First-principles data

With r2SCAN meta-GGA, we obtain for TaNb2N3 (tantalum niobium nitride) (P-3m1, No. 164) a cell volume per atom of 10.7 A^3/atom. Calculations on BaCuSF (P4/nmm) (on the lattice of BaCuSeF) with r2SCAN+D3(BJ) yield a harmonic mean of the directional hole effective masses of 1.154 m₀. Calculations on Bi2RuFeO6 (R3) with GGA-PBEsol yield a net magnetic moment μ of 0.39 Bohr magnetons per atom. Calculations on InP (indium phosphide) (I4/mcm, No. 140) with r2SCAN meta-GGA yield a cell volume per atom of 21.0 A^3/atom. Experiment gives InP (F-43m) a volume of 25.27 Å³/atom (diffraction). Calculations on WSiC2 (P6_3mc, No. 186) with PET-OMat-S (machine-learned potential) (remark: without LO-TO splitting) yield an ω_max(Γ) of 759 1/cm. With PBE0@PBE, we obtain for a sheet of SnS2 (tin sulfide) a theoretical direct band gap of 3.420 eV. With GGA-PBEsol, we obtain for KH2PO3S (Cm) (+2% biaxial strain in the (100) plane) an energy relative to the unstrained structure of 0.955 meV/atom and an average in-plane stress (σ_xx + σ_yy)/2 (tensile > 0) of 0.713 GPa. Calculations on LiFeHfO4 (lithium iron hafnium oxide) (I-4m2, No. 119) with PBEsol+U yield a largest on-site spin moment of 3.895 μB. Calculations on a sheet of GeSb2Se2Te2 (biaxial in-plane strain ε = -0.75%) with RPBE (remark: doubtful) yield an electron affinity χ of 4.96 eV. Calculations on 6H-SiC (P6_3mc, No. 186) (initialized in form 1 of P63mc) with HSE06 hybrid DFT yield a theoretical direct band gap of 4.175 eV. Measurements on SiC (3C, F-43m) find a smallest direct gap of 6.0 eV (298 K). Calculations on MgZn5O6 (magnesium zinc oxide) (Cm, No. 8) (under biaxial strain of -2.25% in the (001) plane, other dimensions fixed) with GGA-PBE yield a harmonic mean of the directional hole effective masses of 0.620 m₀ and an average in-plane stress (σ_xx + σ_yy)/2 (tensile > 0) of -6.875 GPa. With revPBE+D3(BJ), we obtain for Cs2O6IBr (Cm) (-2% biaxial strain in the (001) plane) a cell volume per atom of 20.1 A^3/atom. Calculations on In3GaAlP5 (Imm2) (+5.4% shear strain between [100] and [010]) with r2SCAN meta-GGA yield a nearest-neighbor distance averaged over all atoms of 2.451 angstrom, a minimum first-shell distance around P of 2.394 angstrom and a maximum distance from P to its first-shell neighbors of 2.542 angstrom. Calculations on Hf2ZrSnO8 (hafnium zirconium tin oxide) (Pmm2, No. 25) with GGA-PBEsol yield an effective mass of electrons of 0.44 m₀. With DFT-LDA, we obtain for InAlPSb (R3m) (-2% biaxial strain in the (0001) plane) a cell length a of 4.103 angstrom, a unit cell dimension c of 21.19 angstrom, a D_calc of 4.749 g/cm^3, a nearest-neighbor distance averaged over all atoms of 2.516 angstrom, a minimum first-shell distance around Al of 2.454 angstrom and a maximum distance from Al to its first-shell neighbors of 2.634 angstrom. Calculations on Cs2RbMnF7 (cesium rubidium manganese fluoride) (P4/mbm, No. 127) with r2SCAN meta-GGA yield a net magnetic moment μ of 0.27 Bohr magnetons per atom.